Calculated properties

- lithia in Fm-3m, no. 225, (111) plane strained biaxially by -2%: PBE+D3(BJ) (remark: without LO-TO splitting) maximum zone-center phonon frequency (no LO-TO splitting) 581 cm-1 [measured: unstrained Li2O (antifluorite, Fm-3m): highest zone-centre phonon 520 cm⁻¹ (powder, Raman spectroscopy)]
- InAg<sub>3</sub>O<sub>2</sub> in Pmma, no. 51: MACE-MPA-0 (machine-learned potential) (remark: without LO-TO splitting) maximum zone-center phonon frequency (no LO-TO splitting) 456 cm-1
- WNb<sub>3</sub> in P4/mmm, no. 123, (100) plane strained biaxially by +1.6%: PET-OMat-S (machine-learned potential) (remark: without LO-TO splitting) maximum zone-center phonon frequency (no LO-TO splitting) 235 cm-1
- CuPt-ordered GaP<sub>0.5</sub>As<sub>0.5</sub>: GFN1-xTB (tight binding) (remark: without LO-TO splitting) maximum zone-center phonon frequency (no LO-TO splitting) 303 cm-1
- HgSnCO in R3m, +5.4% shear strain between [1-100] and [0001]: MACE-MPA-0 (machine-learned potential) (remark: without LO-TO splitting) maximum zone-center phonon frequency (no LO-TO splitting) 558 cm-1
- NaBa<sub>4</sub>Sb<sub>3</sub>O in I4/mcm, no. 140: DFT (PBEsol) (remark: without LO-TO splitting) maximum zone-center phonon frequency (no LO-TO splitting) 302 cm-1
- wurtzite indium(III) phosphide, (0001) plane strained biaxially by -2%: GFN1-xTB (tight binding) (remark: without LO-TO splitting) maximum zone-center phonon frequency (no LO-TO splitting) 351 cm-1 [measured: unstrained InP (zinc blende, F-43m): highest zone-centre phonon 305 cm⁻¹ (single crystal, 300 K, Raman scattering)]
- GaVCGe in R3m, no. 160: PET-OMat-S (machine-learned potential) (remark: without LO-TO splitting) maximum zone-center phonon frequency (no LO-TO splitting) 750 cm-1